Crystal & Symmetry & System & lab value & Functional & Remark & Result \\
\hline
PbCdSe2 & P3m1 & - & - & PBE & doubtful & electron effective mass 0.26 m_0 \\
α-Ti & P63/mmc & - & volume = 17.66 Å³/atom (diffraction) & PBE & - & mean atomic volume 17.4 Å3/atom \\
VNbCB & R3m & +2% uniaxial strain along [0001] & - & PW91 & - & calculated band gap E$_g$ 0.00 eV \\
Ga$_3$In$_5$S$_3$Se$_5$ & Pm & (001) biaxial strain, ε = +3% & - & r2SCAN+D3(BJ) & - & lattice parameter along the a axis 6.912 angstrom; lattice parameter b 3.964 angstrom; cell length c 16.05 angstrom; density 4.813 g/cm³; average distance from each atom to its closest neighbor 2.518 angstrom; shortest Ga–neighbor distance in the first coordination shell 2.371 angstrom \\